Crystal & Symmetry & Case & Method & Remark & Result & expt. \\
\hline
MnCo2Al4 & R-3m & - & r²SCAN & - & net magnetic moment μ 0.00 μB/atom & - \\
Mg₆Se₅S & C2/m & - & a fit to the RPA's screening (on r2SCAN's bands) & - & reciprocal screening length 1.24 Å⁻¹ & - \\
TiAuAl₂ & P4/mmm & (100) surface & r²SCAN & - & surface energy 1.83 J/m^2 & - \\
IrGe & Pnma & (011) surface & RPBE & - & RPBE ΔE_ads(*H) -0.40 eV; RPBE ΔE_ads(*O) 1.42 eV; ΔE_H* − ΔE_O* (RPBE) -1.82 eV & - \\
CdMoTeO6 & P-421m & - & r2SCAN+U+rVV10 & - & compression modulus 68 GPa & - \\
RuIr₇ & Fm-3m & (110) surface & r²SCAN & - & surface energy 3.12 J/m^2 & - \\
TiW₂Re & Immm & - & r²SCAN & - & mean atomic volume 15.5 Å^3/atom & - \\
CoAl2 & Fd-3m & - & r²SCAN & - & mean atomic volume 13.0 Å^3/atom & - \\
antifluorite Mg₂C & - & - & G0W0 with the Wannier-Mott model (from r2SCAN) & estimated for the indirect exciton, with the direct one at 2.46 eV, and with the binding by the Wannier-Mott model & theoretical G0W0+BSE optical gap 1.61 eV & - \\
Ti₆Mn₅Al & Immm & - & r²SCAN & - & net magnetic moment μ 0.40 μB/atom & - \\
Zr₄ReO₃(PO₄)(P₂O₇)₃ & P1 & - & r²SCAN & - & E_f -2.73 eV/atom & - \\
Li₄SrCu₂ & Cmmm & (131) surface & r²SCAN & - & surface energy 0.58 J/m^2 & - \\
ScZr₁₅Si₁₆ & Cm & - & r²SCAN & - & net magnetic moment μ 0.00 μB/atom & - \\
LaTiSbO6 & P312 & - & HSEsol & - & net magnetic moment μ 0.00 μB/atom & - \\
mullite-type Bi₂Fe₄O₉ & - & - & r2SCAN+U & - & mean atomic volume 13.7 Å^3/atom & volume 13.34 Å³/atom (diffraction) \\
In₃AsTe₃ & Cm & (010) surface & HSE06, as a correction to r2SCAN+rVV10 & - & ionization potential from the HSE06 hybrid functional 5.16 eV; hybrid-functional (HSE06) electron affinity at the most stable facet 4.71 eV & - \\